Simulation summary

We ran DFT-r2SCAN on tetragonal Ta₇Ti (P4/mmm, No. 123) (uniaxial [001] strain of -1%) and found that its length of lattice vector a is 4.694 Å, its lattice constant c is 6.513 Å, its density ρ is 15.21 g/cm³, its average nearest-neighbor distance ⟨dNN⟩ is 2.854 Å, its distance from titanium to the closest atom in its first coordination shell is 2.862 Å and its longest Ti–neighbour distance in the first coordination sphere is 2.862 Å. When Y2TaCo2 (Immm) (+3% biaxial strain in the (001) plane) is calculated with DFT-r2SCAN (remark: doubtful), the length of lattice vector a is 3.925 Å, the average nearest-neighbor distance ⟨dNN⟩ is 2.680 Å, the distance from tantalum to the closest atom in its first coordination shell is 2.488 Å and the longest Ta–neighbour distance in the first coordination sphere is 2.488 Å. When rhombohedral Al₃GaN₇Sc₃ (R3m, No. 160) is calculated with DFT-r2SCAN, the length of lattice vector a is 3.036 Å, the lattice constant c is 51.53 Å, the density ρ is 4.647 g/cm³, the average nearest-neighbor distance ⟨dNN⟩ is 2.116 Å, the distance from aluminum to the closest atom in its first coordination shell is 2.081 Å and the longest Al–neighbour distance in the first coordination sphere is 2.101 Å. When tetragonal CCo₂MgRu (P4/mmm, No. 123) is calculated with DFT-PBEsol, the length of lattice vector a is 3.775 Å, the lattice constant c is 3.973 Å, the density ρ is 7.486 g/cm³, the average nearest-neighbor distance ⟨dNN⟩ is 2.064 Å, the distance from ruthenium to the closest atom in its first coordination shell is 1.987 Å and the longest Ru–neighbour distance in the first coordination sphere is 1.987 Å. In the lab, unstrained CdAl2Se4 (defect chalcopyrite, I-4) shows a density of 4.5 g/cm³ (298 K). In the lab, unstrained CdAl2Se4 (tetragonal, chalcopyrite type, I-4) shows a = 5.735 Å. When defect chalcopyrite CdAl2Se4 (I-4) (-0.8% biaxial strain in the (001) plane) is calculated with DFT-r2SCAN, the length of lattice vector a is 5.774 Å, the lattice constant c is 10.86 Å, the density ρ is 4.423 g/cm³, the average nearest-neighbor distance ⟨dNN⟩ is 2.434 Å, the distance from aluminum to the closest atom in its first coordination shell is 2.397 Å and the longest Al–neighbour distance in the first coordination sphere is 2.398 Å. We ran DFT-PBEsol on monoclinic CrMn₃P₄ (Pm, No. 6) and found that its length of lattice vector a is 5.239 Å, its unit cell dimension b is 2.957 Å, its lattice constant c is 5.868 Å, its density ρ is 6.224 g/cm³, its average nearest-neighbor distance ⟨dNN⟩ is 2.258 Å and its β (conventional cell) is 90.05 deg. When orthorhombic ordered ZrFe₄Si₀.₅Ge₁.₅ (Amm2, No. 38) (alternating spin-up and spin-down (100) planes) is calculated with DFT-r2SCAN, the length of lattice vector a is 3.983 Å, the unit cell dimension b is 9.809 Å, the lattice constant c is 9.852 Å, the density ρ is 7.551 g/cm³ and the average nearest-neighbor distance ⟨dNN⟩ is 2.460 Å. When Ga2F3 (C2/m) (at 4 GPa) is calculated with DFT-HSE06, the length of lattice vector a is 13.98 Å, the unit cell dimension b is 3.958 Å, the lattice constant c is 5.126 Å, the density ρ is 4.756 g/cm³, the average nearest-neighbor distance ⟨dNN⟩ is 2.022 Å and the distance from fluorine to the closest atom in its first coordination shell is 1.925 Å. When Hf2TiSiC4 (P3m1) (P3m1 order with 40% unlike pairs) is calculated with DFT-HSE06, the length of lattice vector a is 3.447 Å, the lattice constant c is 10.58 Å, the density ρ is 7.337 g/cm³ and the average nearest-neighbor distance ⟨dNN⟩ is 1.989 Å. When C3H6N8O (P21/c) is measured, a = 8.538 Å (single crystal, 115.75 K, single-crystal X-ray diffraction, on the paper's own axes). When monoclinic C₃H₆N₈O (P2₁/c, No. 14) (under an applied pressure of 2 GPa) is calculated with r²SCAN+D3(BJ), the length of lattice vector a is 8.099 Å, the unit cell dimension b is 7.046 Å, the lattice constant c is 11.69 Å, the density ρ is 1.833 g/cm³, the average nearest-neighbor distance ⟨dNN⟩ is 1.191 Å and the distance from nitrogen to the closest atom in its first coordination shell is 1.020 Å. When Hg2Be2SeTe3 (P3m1) is calculated with DFT-r2SCAN, the length of lattice vector a is 4.217 Å, the lattice constant c is 14.24 Å, the density ρ is 6.670 g/cm³ and the average nearest-neighbor distance ⟨dNN⟩ is 2.526 Å. When monoclinic C₄HfTaV₂ (C2/m, No. 12) is calculated with DFT-r2SCAN, the length of lattice vector a is 10.17 Å, the unit cell dimension b is 3.090 Å, the lattice constant c is 5.360 Å, the density ρ is 10.21 g/cm³, the average nearest-neighbor distance ⟨dNN⟩ is 2.139 Å and the β (conventional cell) is 100.2 deg. When orthorhombic MoNbW₅ (Fmm2, No. 42) (+1.5% equibiaxial strain in (001)) is calculated with DFT-r2SCAN, the length of lattice vector a is 3.226 Å, the unit cell dimension b is 4.565 Å, the lattice constant c is 31.17 Å, the density ρ is 16.04 g/cm³, the average nearest-neighbor distance ⟨dNN⟩ is 2.733 Å and the distance from tungsten to the closest atom in its first coordination shell is 2.719 Å. We ran rev-vdW-DF2 on trigonal SnTe₂Zn (P3m1, No. 156) and found that its length of lattice vector a is 4.316 Å, its lattice constant c is 16.66 Å, its density ρ is 5.427 g/cm³ and its average nearest-neighbor distance ⟨dNN⟩ is 2.733 Å. Experimentally, CoTa2 (I4/mcm) has a = 6.116, c = 4.969 Å (diffraction). When tetragonal CoTa₂ (I4/mcm, No. 140) is calculated with DFT-r2SCAN, the length of lattice vector a is 6.085 Å, the lattice constant c is 4.967 Å, the density ρ is 15.20 g/cm³, the average nearest-neighbor distance ⟨dNN⟩ is 2.560 Å, the distance from tantalum to the closest atom in its first coordination shell is 2.598 Å and the longest Ta–neighbour distance in the first coordination sphere is 3.228 Å. We ran DFT-r2SCAN on orthorhombic B₂MoNi (Pnma, No. 62) and found that its length of lattice vector a is 5.289 Å, its unit cell dimension b is 3.112 Å, its lattice constant c is 8.981 Å, its density ρ is 7.920 g/cm³ and its average nearest-neighbor distance ⟨dNN⟩ is 1.971 Å. Experiment gives C2H10N2O5 (P21212) a = 8.035, b = 10.309, c = 3.795 Å (diffraction, on the paper's own axes). When oxammite (C₂H₁₀N₂O₅) (+2.4% equibiaxial strain in (100)) is calculated with HSE06+D3, the length of lattice vector a is 7.777 Å, the unit cell dimension b is 10.51 Å, the lattice constant c is 3.784 Å, the density ρ is 1.526 g/cm³, the average nearest-neighbor distance ⟨dNN⟩ is 1.096 Å and the distance from hydrogen to the closest atom in its first coordination shell is 0.984 Å. When BaMgAg2Al (I-4m2) (-0.5% uniaxial strain along [110]) is calculated with DFT-r2SCAN, the length of lattice vector a is 4.522 Å, the lattice constant c is 12.21 Å, the density ρ is 5.379 g/cm³, the average nearest-neighbor distance ⟨dNN⟩ is 2.897 Å, the distance from silver to the closest atom in its first coordination shell is 2.741 Å and the longest Ag–neighbour distance in the first coordination sphere is 3.005 Å. We ran DFT-r2SCAN on CaYZn2Ga2 (P-3m1) (-1% biaxial strain in the (0001) plane) and found that its length of lattice vector a is 4.353 Å, its lattice constant c is 7.520 Å, its density ρ is 5.371 g/cm³, its average nearest-neighbor distance ⟨dNN⟩ is 2.721 Å, its distance from yttrium to the closest atom in its first coordination shell is 3.042 Å and its longest Y–neighbour distance in the first coordination sphere is 3.049 Å. We ran DFT-HSE06 on rhombohedral F₆MoNi (R3̄, No. 148) (uniaxial [0001] strain of +1.2%) and found that its length of lattice vector a is 5.179 Å, its lattice constant c is 14.06 Å, its density ρ is 4.096 g/cm³, its average nearest-neighbor distance ⟨dNN⟩ is 1.959 Å, its distance from molybdenum to the closest atom in its first coordination shell is 1.952 Å and its longest Mo–neighbour distance in the first coordination sphere is 1.952 Å. We ran r²SCAN+D3(BJ) on monoclinic NbS₈Ta₂Ti (P2/m, No. 10) and found that its length of lattice vector a is 5.848 Å, its unit cell dimension b is 3.374 Å, its lattice constant c is 11.73 Å, its density ρ is 5.448 g/cm³, its average nearest-neighbor distance ⟨dNN⟩ is 2.448 Å and its β (conventional cell) is 90.06 deg. Experimentally, unstrained SrO2 (tetragonal, I4/mmm) has a density of 4.78 g/cm³ (298 K). We ran DFT-PBEsol on SrO2 (Pnma) (+1.5% biaxial strain in the (010) plane) and found that its length of lattice vector a is 8.266 Å, its unit cell dimension b is 4.827 Å, its lattice constant c is 5.230 Å, its density ρ is 3.808 g/cm³, its average nearest-neighbor distance ⟨dNN⟩ is 1.834 Å and its distance from strontium to the closest atom in its first coordination shell is 2.524 Å. When orthorhombic BaCuLaS₂Se (Cmcm, No. 63) is calculated with DFT-r2SCAN, the length of lattice vector a is 4.188 Å, the unit cell dimension b is 13.78 Å, the lattice constant c is 11.12 Å, the density ρ is 5.002 g/cm³, the average nearest-neighbor distance ⟨dNN⟩ is 2.608 Å and the distance from lanthanum to the closest atom in its first coordination shell is 2.893 Å. When Ni2GeSi (P21/m) (+1% biaxial strain in the (001) plane) is calculated with DFT-r2SCAN, the length of lattice vector a is 5.285 Å, the unit cell dimension b is 3.400 Å, the lattice constant c is 5.670 Å, the density ρ is 7.110 g/cm³, the average nearest-neighbor distance ⟨dNN⟩ is 2.298 Å and the distance from silicon to the closest atom in its first coordination shell is 2.269 Å. We ran DFT-r2SCAN on Ti2NbN3 (Immm) and found that its length of lattice vector a is 3.032 Å, its unit cell dimension b is 4.302 Å, its lattice constant c is 9.151 Å, its density ρ is 6.419 g/cm³, its average nearest-neighbor distance ⟨dNN⟩ is 2.122 Å and its distance from nitrogen to the closest atom in its first coordination shell is 2.110 Å. In the lab, C6H8O4 (P-1) shows a = 3.873, b = 5.655, c = 8.378 Å (single crystal, 112 K, single-crystal X-ray diffraction, on the paper's own axes). When triclinic C₆H₈O₄ (P1̄, No. 2) is calculated with r²SCAN+D3(BJ), the length of lattice vector a is 3.736 Å, the unit cell dimension b is 5.526 Å, the lattice constant c is 8.257 Å, the density ρ is 1.520 g/cm³ and the average nearest-neighbor distance ⟨dNN⟩ is 1.142 Å. When unstrained Sb2Te3 (R-3m) is measured, the density is 6.29 g/cm³ (solid at its melting point). When Sb2Te3 (R-3c) (+1% uniaxial strain along [1-100]) is calculated with DFT-r2SCAN, the length of lattice vector a is 7.702 Å, the lattice constant c is 21.53 Å, the density ρ is 5.713 g/cm³, the average nearest-neighbor distance ⟨dNN⟩ is 2.946 Å, the longest Sb–neighbour distance in the first coordination sphere is 3.287 Å and the mean transverse strain ε_trans is -0.295 %. When trigonal AgIn₂NiPd₂ (P3m1, No. 156) (-1% equibiaxial strain in (112̄0)) is calculated with DFT-r2SCAN, the length of lattice vector a is 4.469 Å, the lattice constant c is 5.512 Å, the density ρ is 10.51 g/cm³, the average nearest-neighbor distance ⟨dNN⟩ is 2.671 Å, the distance from silver to the closest atom in its first coordination shell is 2.711 Å and the longest Ag–neighbour distance in the first coordination sphere is 3.151 Å. We ran r²SCAN+D3(BJ) on monoclinic C₁₈H₁₆S₂ (P2₁/c, No. 14) (under an applied pressure of 3 GPa) and found that its length of lattice vector a is 11.84 Å, its density ρ is 1.627 g/cm³, its average nearest-neighbor distance ⟨dNN⟩ is 1.187 Å, its distance from hydrogen to the closest atom in its first coordination shell is 1.077 Å, its longest H–neighbour distance in the first coordination sphere is 1.096 Å and its (V − V0)/V0 is -13.87 %. When SnGe3S2Te2 (R-3m) is calculated with DFT-r2SCAN, the length of lattice vector a is 4.102 Å, the lattice constant c is 39.89 Å, the density ρ is 5.623 g/cm³ and the average nearest-neighbor distance ⟨dNN⟩ is 2.859 Å. When triclinic S₄SnTe (P1̄, No. 2) (-0.5% equibiaxial strain in (100)) is calculated with r²SCAN+D3(BJ), the length of lattice vector a is 8.239 Å, the unit cell dimension b is 8.223 Å, the lattice constant c is 9.727 Å, the density ρ is 4.353 g/cm³, the average nearest-neighbor distance ⟨dNN⟩ is 2.545 Å and the distance from tellurium to the closest atom in its first coordination shell is 2.527 Å. When ScNiC2 (P4/nmm) is calculated with DFT-r2SCAN, the length of lattice vector a is 3.347 Å, the lattice constant c is 7.254 Å, the density ρ is 5.217 g/cm³ and the average nearest-neighbor distance ⟨dNN⟩ is 1.750 Å.